Relaxed structures from a DFT study of interstitial Ru in AlSb (F-43m)

They can include metastable forms and reference structures, such as a clean host or a free molecule. Learned potentials proposed many of the starting structures, and made any amorphous part.

A periodic cell (Al27RuSb27, charge -1, atomic moments summing to 0.7 μB), relaxed in r2SCAN+rVV10:
55
Lattice="9.2372 0 -9.2372 0 9.2372 -9.2372 9.2372 9.2372 0" pbc="T T T"
Sb 10.841 10.706 -17.006
Sb 13.879 13.84 -16.994
Sb 17.026 16.858 -17.028
Al 9.262 12.218 -15.507
Al 15.531 18.45 -15.529
Al 12.408 15.391 -15.413
Al 14.42 13.238 -14.432
Sb 10.799 7.647 -13.891
Sb 7.749 10.736 -13.895
Sb 10.672 13.762 -13.884
Sb 16.992 13.808 -13.911
Sb 13.94 17.079 -13.935
Sb 13.831 10.69 -13.825
Ru 13.029 14.646 -13.036
Al 15.415 15.361 -12.425
Al 9.256 9.173 -12.325
Al 12.32 12.227 -12.308
Al 6.199 12.285 -12.349
Sb 10.89 16.86 -10.879
Sb 10.799 4.585 -10.809
Sb 13.888 7.648 -10.805
Sb 7.667 7.663 -10.803
Sb 10.748 10.732 -10.751
Sb 17.011 10.7 -10.845
Sb 4.687 10.755 -10.778
Sb 7.753 13.807 -10.803
Sb 13.889 13.762 -10.67
Al 9.272 6.162 -9.28
Al 12.325 9.175 -9.26
Al 15.511 12.213 -9.267
Al 3.127 12.297 -9.276
Al 6.193 15.331 -9.287
Al 9.337 18.391 -9.333
Al 3.142 6.143 -9.213
Al 6.308 9.301 -9.181
Al 9.185 12.207 -9.181
Sb 13.898 10.732 -7.752
Sb 10.811 13.807 -7.754
Sb 7.74 4.59 -7.743
Sb 4.695 7.705 -7.725
Sb 10.787 7.674 -7.677
Sb 7.543 10.968 -7.536
Al 9.181 9.303 -6.298
Al 6.189 6.123 -6.187
Al 3.117 9.185 -6.179
Al 12.353 12.28 -6.2
Al 9.287 15.327 -6.199
Sb 4.655 4.577 -4.656
Sb 7.733 7.698 -4.689
Sb 10.791 10.746 -4.683
Al 3.143 0.05 -3.13
Al 3.109 6.111 -3.114
Al 9.221 6.143 -3.128
Al 6.184 9.179 -3.119
Al 9.277 12.289 -3.136
